DFT results

1. rock-salt tin telluride [Fm-3m]: PET-OMAD, Reuss's bound at 300 K, on a structure that the potential relaxed and DFT didn't bulk modulus B0 40 GPa [experiment: bulk modulus 43.5 GPa (cubic, 300 K)]
2. Ca3Fe2Si3O12 [Ia-3d]: r²SCANh V/N 10.9 Å^3/atom [experiment: volume 10.96 Å³/atom (diffraction)]
3. scheelite-type strontium molybdate, structure relaxed at the r²SCAN level: r²SCAN0 computed Eg^dir 6.31 eV
4. monoclinic hafnium oxide [P2_1/c]: vdW-DF2 computed band gap 3.98 eV [experiment: band gap 5.7 eV (monoclinic)]
5. NbSe3 [P21/m]: DFT-PBEsol bulk modulus B0 38 GPa
6. holmium orthovanadate [I4_1/amd]: optB86b-vdW enthalpy of formation -3.22 eV per atom
7. Mg7Si4O14(OH)2 [C2]: vdW-DF-cx a 10.251 Å, lattice constant b 11.655 Å, lattice parameter c 5.694 Å, unit-cell angle β 126.52 deg
8. cubic lanthanum oxide [Ia-3]: PBE0 a 11.349 Å [experiment: a = 11.4 Å (C-type (cubic Mn2O3 type))]
9. uranium dioxide [Fm-3m]: PBE0 V/N 13.6 Å^3/atom [experiment: volume 13.63 Å³/atom (diffraction)]
10. corundum-type Ti2O3 [R-3c]: r²SCAN0 a 5.189 Å, lattice parameter c 13.620 Å [experiment: a = 5.148, c = 13.63 Å (corundum type)]
11. 1T-tin diselenide [P-3m1]: MACE-MPA-0 (a learned potential that was trained on PBE), at its own relaxed structure and not DFT's V/N 28.6 Å^3/atom [experiment: volume 25.73 Å³/atom (diffraction)]
12. Na6Si3OS8 [P2_1/c]: r²SCAN+D3 enthalpy of formation -1.40 eV per atom
13. Rh2VSn [I4/mmm]: rev-vdW-DF2 spin moment of vanadium 1.07 μ_B
14. CaZn2N2 [P-3m1]: DFT-HSE06 enthalpy of formation -0.40 eV per atom
15. RbPb2Cl5 [P2_1/c], geometry: r2SCAN-rVV10: DFT-HSE06 computed band gap 4.59 eV [experiment: band gap 4.83 eV (monoclinic)]
16. HfAu [P4/nmm]: r²SCAN+rVV10 V/N 19.0 Å^3/atom
17. neodymium tetraboride [P4/mbm]: revPBE V/N 10.9 Å^3/atom [experiment: volume 10.56 Å³/atom (diffraction)]
18. ytterbium dialuminide [Fd-3m]: HSEsol enthalpy of formation -0.39 eV per atom
19. orthorhombic germanium monosulfide [Pnma]: DFT-r2SCAN E_coh 3.66 eV per atom [experiment: cohesive energy 715 kJ/mol (heats of formation)]
20. Mn3Sn [P6_3/mmc]: DFT-PBE bulk modulus B0 110 GPa [experiment: bulk modulus 64.5 GPa (hexagonal kagome, antiferromagnetic, single crystal, 300 K, resonant ultrasound spectroscopy)]
21. NbN [Fm-3m]: PET-OMat (a learned potential that was trained on PBE), at its own relaxed structure and not DFT's enthalpy of formation -0.84 eV per atom [experiment: NbN (phase not stated): formation enthalpy -59 kcal/mol (298 K)]
22. Ti2GeC MAX phase: BEEF-vdW G (polycrystalline average) 107 GPa, aggregate Young's modulus 260 GPa, aggregate Poisson's ratio 0.218, single-crystal elastic constant C11 282 GPa, single-crystal elastic constant C12 74.4 GPa, single-crystal elastic constant C13 95.6 GPa
23. ytterbium telluride [Fm-3m]: revTPSS single-crystal elastic constant C33 122 GPa, single-crystal elastic constant C44 19.6 GPa, single-crystal elastic constant C66 19.6 GPa
24. cadmium germanium phosphide chalcopyrite: DFT-r2SCAN computed band gap 1.19 eV [experiment: band gap 1.8 eV (chalcopyrite, 298 K)]
25. LiBa4Ga5Se12 [P-42_1c]: LAK computed Eg^dir 2.58 eV
26. CsCl-type ScAg: vdW-DF-cx enthalpy of formation -0.31 eV per atom [experiment: formation enthalpy -52.5 kJ/mol]
27. SmBiW2O9 [Pnma]: r²SCAN+D4 V/N 14.0 Å^3/atom [experiment: volume 14.09 Å³/atom (293 K, diffraction)]
28. Ba6BiB3S12 [P21/c]: vdW-DF-cx enthalpy of formation -1.52 eV per atom
29. MnWO4 [P2/c]: BLYP (remark: in its own antiferromagnetic order) magnetization M 0.00 μB/atom
30. Th3P4-type hafnium(IV) nitride: r²SCAN, at 300 K with vibrations V/N 10.9 Å^3/atom [experiment: volume 10.75 Å³/atom (diffraction)]
31. rock-salt vanadium nitride: MS2 a 4.150 Å [experiment: a = 4.14 Å (cF8)]
32. perovskite potassium magnesium fluoride [Pm-3m]: PET-OMAD, harmonic, on a structure that the potential relaxed and DFT didn't (remark: without LO-TO splitting) highest Γ-point phonon frequency 470 cm⁻¹ [experiment: highest zone-centre phonon 498 cm⁻¹ (cubic perovskite, highest of three infrared-active f1u modes, infrared absorption)]